We ran PBEsol on a two-dimensional (2D) nanosheet of HfTiPt2Se8 and found that its lattice constant a is 6.239 Å, its unit-cell edge length b is 6.954 Å and its thickness between the outermost atoms is 3.347 Å. We ran PET-OMat-S (machine-learned potential) on a neutral Se antisite on the Ni site (next to 2 S and 4 Se) in a sheet of Ni2Se3S (pure-element reservoirs, 36-atom supercell) and found that its defect formation enthalpy ΔHf is 1.60 eV. We ran rev-vdW-DF2 on Pb substituting for In (site 2 of 2) in In2Al5As5Sb2 (Cm) (1 in 6) (remark: doubtful: it includes the strain energy of another functional's geometry) and found that its energy of substitution is 1.19 eV. When a (001)-oriented surface of ScTi3 (Cmcm) (9.3 Å thin film) is calculated with r2SCAN, the electronic density of states near the Fermi level (within about 0.2 eV) is 1.434 states/eV per atom. We ran r2SCAN on MnAl5Cd (Ama2) and found that its cell volume per atom is 15.9 Å3/atom. We ran r2SCAN+D3(BJ) on a (100)-oriented surface of TiRh5 (Cmmm) (7.6 Å thin film) and found that its work function is 4.71 eV. We ran r2SCAN+rVV10 on a Br substitutional on S (site 1 of 5) in Pb4Sn2S5Se (Pm) (1 out of 20) (remark: doubtful: it includes the strain energy of another functional's geometry) and found that its energy of substitution is 0.15 eV. We ran SevenNet-0 (machine-learned potential) on SrMgGa4 (P6/mmm) and found that its cell volume per atom is 22.0 Å3/atom. When the neutral Sr vacancy in Sr2CoNbO6 (Fm-3m) (40-atom simulation cell) is calculated with r2SCAN+rVV10 (remark: doubtful), the total spin moment ms of the cell is 18 Bohr magnetons. We ran SCAN on Lu substituting for Mo (site 1 of 2) in MoN (P63/mmc) (1 in 16) and found that its electronic density of states near the Fermi level (within about 0.4 eV) is 0.379 states/eV per atom. We ran optPBE-vdW on an I substitutional on S (next to 3 W) in WMoS2Te2 (P2_1/m) (1 out of 8) and found that its electronic density of states near the Fermi level (within about 0.4 eV) is 0.386 states/eV per atom. We ran PBEsol+U on a neutral Sr antisite on the Zn site in SrIrZnO5 (C2/c) (32-atom simulation cell) (remark: doubtful: the cells may be in different spin or electronic states, so their differences needn't come from the stated change) and found that its electronic density of states near the Fermi level (within about 0.4 eV) is 0.632 states/eV per atom, its near-EF spin polarization is -1.86 %, its total spin moment ms of the cell is 4.688 Bohr magnetons and its highest spin magnetic moment among all atomic sites is 0.975 Bohr magnetons. We ran AM05 on a two-dimensional (2D) nanosheet of Zn2In2S5 (remark: doubtful) and found that its work function is 6.75 eV. When BaAg2BSe4 (I-42m) is calculated with r2SCAN, the electronic density of states near the Fermi level (within about 0.4 eV) is 0.338 states/eV per atom. When the (010) surface of Li2BrI (Cm) (10.8 Å film) is calculated with PBEsol, the ionization potential (IP) is 6.61 eV. When Ni6Co5Pt (Pm) is calculated with r2SCAN, the calculated density is 10.50 g cm⁻³, the average nearest-neighbor distance ⟨dNN⟩ is 2.440 Å, the lattice constant a is 6.109 Å, the unit-cell edge length b is 2.512 Å, the c-axis length is 8.677 Å and the lattice parameter β (conventional cell) is 90.19 deg. When Rb2KCu3P2 (R-3m) is calculated with PBEsol, the bulk modulus K is 27 GPa. When the neutral Hf vacancy in Hf6TiN7 (R-3) (pure-element reservoirs, 28-atom supercell) is calculated with HSE06 (remark: doubtful: it includes the strain energy of another functional's geometry), the defect formation enthalpy ΔHf is 1.35 eV. When a neutral In antisite on the Sc site in ScIrCoIn (F-43m) (pure-element reservoirs, 32-atom supercell) is calculated with r2SCAN, the defect formation enthalpy ΔHf is 2.01 eV. We ran r2SCAN on a neutral Au-on-Ge antisite (next to 2 Au and 1 Ge) in Ba4Au5Ge3 (Cm) (36-atom cell, from the pure elements) and found that its defect formation enthalpy ΔHf is 0.07 eV. When Y2Ge2Bi (P4/mbm) is calculated with LDA, the electronic density of states near the Fermi level (within about 0.4 eV) is 0.587 states/eV per atom. When a (11-20)-oriented surface of TiWN2 (P3m1) (7.6 Å thin film) is calculated with PBEsol, the work function is 3.68 eV. We ran r2SCAN on Cr substituting for V (next to 12 V and 2 Zn) in V8Zn (I4/mmm) (1 in 24) and found that its electronic density of states near the Fermi level (within about 0.4 eV) is 1.183 states/eV per atom. When a (110)-oriented surface of SrSbO2Cl (P2_1/m) (10.5 Å thin film) is calculated with PBEsol, the specific surface energy is 0.38 J/m². When MnCo8 (I4/mmm) is calculated with PET-OMat-S (machine-learned potential), the ΔEf is 0.04 eV/atom. When a (110)-oriented surface of ScSbSe (P4/nmm) (13.4 Å thin film) is calculated with SCAN+rVV10, the work function is 3.94 eV. When a S substitutional on O (site 5 of 5) in H2CuSeO5 (P-1) (1 out of 20) is calculated with PBEsol, the lattice constant a is 5.205 Å, the unit-cell edge length b is 5.582 Å, the c-axis length is 7.759 Å, the average distance from the dopant atom to the nearest neighboring atom is 2.120 Å and the relative change in mean atomic volume is 4.262 %. When a S substitutional on Se (3-fold site) in a sheet of As2Se3 (arsenic triselenide) (1 out of 27) is calculated with HISS, the calculated widest gap in the density of states around EF is 1.392 eV and the calculated energy of the lowest unoccupied state relative to the highest occupied state is 1.392 eV. When the (100) surface of ZrSe2 (Pca21) (13.3 Å film) is calculated with PBEsol, the ionization potential (IP) is 4.10 eV. In the lab, ZrSe2 (P-3m1) shows an ionisation energy of 6.12 eV (single crystal, (001) face, photoemission). When BaZn2AlSn (I4mm) is calculated with PET-MAD-S 1.6 (machine-learned potential) (remark: without LO-TO splitting), the highest optical phonon frequency at Γ is 255 1/cm. When a neutral H interstitial in GeSi4C2 (Cm) (42-atom cell, from the pure elements) is calculated with PBEsol, the defect formation enthalpy ΔHf is 0.31 eV. We ran PBEsol on Pt2CoNiGa2 (P-1) and found that its electronic density of states near the Fermi level (within about 0.4 eV) is 0.668 states/eV per atom, its near-EF spin polarization is -43.03 %, its highest spin magnetic moment among all atomic sites is 1.254 Bohr magnetons and its energy relative to the composition-weighted average of PtNiGa and PtCoGa in their C2/m forms is 6.196 meV/atom.